| Formula | Symmetry | System | measured | Functional | Remark | Maximum zone-center phonon frequency (no LO-TO splitting) [cm⁻¹] |
|---|---|---|---|---|---|---|
| P2SSe3Zr4 | Pm | under uniaxial strain of -2.25% in the [100] direction | - | rVV10 | without LO-TO splitting | 365 |
| C5Ta6 | C2/m | under biaxial strain of +2% in the (001) plane, other dimensions fixed | - | r2SCAN meta-GGA | without LO-TO splitting | 711 |
| Sr2AlVO6 | Fm-3m | - | - | PET-MAD-S 1.6 (machine-learned potential) | without LO-TO splitting | 813 |
| F6PtSc | P-1 | - | - | HSE06 hybrid DFT | without LO-TO splitting | 644 |
| Cs3FH2 | P-3m1 | - | - | DFT (PBEsol) | without LO-TO splitting | 725 |
| AsCuFSr | P4/nmm | - | - | vdW-DF2 | without LO-TO splitting | 274 |
| AgPPb | R3m | - | - | r2SCAN meta-GGA | without LO-TO splitting | 369 |
| Ti5W | R32 | fixed WAl5 cell | - | r2SCAN meta-GGA | without LO-TO splitting | 351 |
| BaCd2O4Rb2 | C2/m | fixed Cs2BaCd2O4 cell | - | r2SCAN meta-GGA | without LO-TO splitting | 470 |
| Cu2GeS4 | I-42m | - | - | PET-OMat-S (machine-learned potential) | without LO-TO splitting | 354 |
| Sr2ZrMnO6 | Fm-3m | - | - | DFT (PBEsol) | not the ground state; without LO-TO splitting | 825 |
| GaIn3Sb4 | Amm2 | - | - | PET-MAD-S 1.6+D3(BJ) (machine-learned potential) | without LO-TO splitting | 196 |
| zinc-blende beryllium sulfide | F-43m | (110) plane strained biaxially by +2% | - | r2SCAN meta-GGA | without LO-TO splitting | 553 |
| CGe2Pb2Sn | I-4m2 | [001], [110] shear strain component = +3.6% | - | r2SCAN meta-GGA | without LO-TO splitting | 415 |
| GeO6Sn2Sr | Imm2 | - | - | SevenNet-0+D3(BJ) (machine-learned potential) | without LO-TO splitting | 732 |
| In2Ga3N3Bi2 | R3m | - | - | r2SCAN meta-GGA | without LO-TO splitting | 695 |
| Cd4MgSe5 | I-4m2 | - | - | PET-OMAD-S (machine-learned potential) | without LO-TO splitting | 291 |
| Zn2GeO4 (zinc germanate) | Imma | - | Zn2GeO4 (R-3): highest zone-centre phonon 802 cm⁻¹ (micro-Raman) | r2SCAN meta-GGA | without LO-TO splitting | 702 |
| In2Ni | I4/mcm | - | - | r2SCAN meta-GGA | without LO-TO splitting | 201 |
| Fe2Zn3 | P-3m1 | - | - | HSE06 hybrid DFT | without LO-TO splitting | 275 |
| CdCl6Na2Pb | R3 | under uniaxial strain of +1.5% in the [1-100] direction | - | r2SCAN meta-GGA | without LO-TO splitting | 246 |
| AlBGa4N6 | R3 | - | - | r²SCAN+D4 | without LO-TO splitting | 811 |
| CoHfRuZn | F-43m | - | - | MACE-MPA-0 (machine-learned potential) | without LO-TO splitting | 197 |
| AlKO4Si | I-4 | - | - | HSE06 hybrid DFT | without LO-TO splitting | 1045 |